## Hf2LaNaO6 (I-42m, tetragonal), (110)-plane biaxial strain: -1%
SevenNet-0 (machine-learned potential) results
strain-induced change in total energy: 3.010 meV atom⁻¹
mean biaxial stress (tension positive): -3.648 GPa

## ZrNi2GeN4 (Cm, monoclinic)
DFT-PBEsol results
volume per atom: 15.1 Å³/atom

## BaSrZr2O6 (Amm2), +4.5% biaxial strain in the (001) plane
DFT-PBE results
remark: doubtful
harmonic mean of the directional hole effective masses: 1.276 m_0

## GeBiSbS4 (R3m, rhombohedral)
rev-vdW-DF2 results
density: 5.278 g/cm³
average distance from each atom to its closest neighbor: 2.682 angstrom
a-axis length: 3.910 angstrom
c: 37.89 angstrom
mean distance between the S site and its first-shell neighbors: 2.823 angstrom

## dibismuth triselenide (R-3m, rhombohedral)
WC results
remark: doubtful: it includes the strain energy of another functional's geometry
formation energy from the elements: 0.01 eV per atom
experimental value: formation enthalpy = -139 kJ/mol (at 298 K, by electromotive force measurements)

## Ni6FeMn (P4/mmm, tetragonal)
MACE-MPA-0 (machine-learned potential) results
shear modulus (VRH average): 99.39 GPa
aggregate Young's modulus Y (VRH): 255.3 GPa
C11: 289.1 GPa
C12: 151.1 GPa
C13: 153.2 GPa
C33: 282.5 GPa

## W3Nb3PtAg (Pmmm)
DFT-PBEsol results
formation energy from the elements: 0.09 eV per atom

## CrMoN (P4/nmm, tetragonal)
MACE-MPA-0 (machine-learned potential) results
shear modulus (VRH average): 89.70 GPa
aggregate Young's modulus Y (VRH): 242.3 GPa
C11: 419.5 GPa
C12: 279.3 GPa
C13: 170.0 GPa
C33: 384.4 GPa

## Nb2HfCN2 (P3m1, trigonal), under +6.75% shear between [1-100] and [0001]
optB88-vdW results
DOS near EF (about ±0.2 eV): 0.409 states/eV per atom

## CaMgO2 (R-3m, rhombohedral), (11-20)-plane biaxial strain: +1%
DFT-PBEsol results
c: 15.78 angstrom
density: 3.452 g/cm³
average distance from each atom to its closest neighbor: 2.222 angstrom
shortest center-to-vertex distance in the O coordination polyhedron: 2.184 angstrom
longest O bond length in the first coordination shell: 2.341 angstrom
out-of-plane strain normal to (11-20): -0.600 %

## W2VN3 (R32, rhombohedral), ordered, space group R32, 58% unlike pairs
DFT (LDA) results
DOS near EF (about ±0.4 eV): 0.484 states/eV per atom
ΔE relative to the R32 ordered structure (67% unlike pairs): 9.204 meV atom⁻¹

## FePtPdNi (Pmmm), +2% uniaxial strain along [001]
DFT-PBE results
DOS near EF (about ±0.2 eV): 0.833 states/eV per atom
⟨vF⟩: 3.060 10⁵ m/s
spin polarisation near the Fermi level: -58.68 %
maximum local spin moment: 3.158 μB
strain-induced change in total energy: 2.853 meV atom⁻¹
σ (uniaxial, tension positive): 3.318 GPa

## SnAgIn3 (Cm, monoclinic)
DFT-PBE results
volume per atom: 25.9 Å³/atom

## ordered Si0.5Ge0.5O2 (P1, triclinic), 2 GPa
SevenNet-l3i5 (machine-learned potential) results
volume per atom: 16.8 Å³/atom

## In3PAsSb (P3m1, trigonal)
DFT-PBEsol results
a-axis length: 4.347 angstrom
c: 21.33 angstrom
density: 5.444 g/cm³
average distance from each atom to its closest neighbor: 2.628 angstrom
shortest center-to-vertex distance in the In coordination polyhedron: 2.547 angstrom
longest In bond length in the first coordination shell: 2.823 angstrom

## NbTiN2 (P4/mmm, tetragonal), (110)-plane biaxial strain: +2.4%
DFT-PBEsol results
volume per atom: 10.3 Å³/atom

## ordered HfSi0.75Ge0.25 (P2/m, monoclinic)
SCAN results
remark: doubtful: it includes the strain energy of another functional's geometry
formation energy from the elements: -0.46 eV per atom

## AlNi4As3 (P-6m2, hexagonal), uniaxial strain ∥ [0001]: -1.5%
DFT-PBEsol results
a-axis length: 3.628 angstrom
c: 9.602 angstrom
density: 7.380 g/cm³
average distance from each atom to its closest neighbor: 2.379 angstrom
shortest center-to-vertex distance in the Ni coordination polyhedron: 2.356 angstrom
longest Ni bond length in the first coordination shell: 2.468 angstrom

## TiCuKN2 (P-4m2, tetragonal), (001)-plane biaxial strain: +0.5%
DFT (LDA) results
min. optical phonon freq. at Γ (imag. as negative): 100.2 cm-1

## CdCo4Fe2Si (R-3m, rhombohedral)
PET-OMat-S (machine-learned potential) results
C44: 72.07 GPa

## phenacite-type trigermanium tetranitride, initial structure: P63
PET-OMat-S (machine-learned potential) results
energy relative to the P31c phase: 5.09 meV atom⁻¹

## MoWS2Se2 (P-6m2, hexagonal)
DFT (LDA) results
calculated band-gap energy: 0.76 eV
experimental value: MoWS2Se2 (alloy, P63/mmc): optical gap = 1.74 eV (nanostructure, UV-Vis absorbance)

## ordered In0.5Ga0.5As (Cm, monoclinic), ordered, space group Cm, 44% unlike pairs
DFT (LDA) results
remark: doubtful: it includes the strain energy of another functional's geometry
ΔE relative to the Cm ordered structure (61% unlike pairs): 8.130 meV atom⁻¹

## AuGaSe2 (P3m1)
DFT-PBE results
volume per atom: 26.8 Å³/atom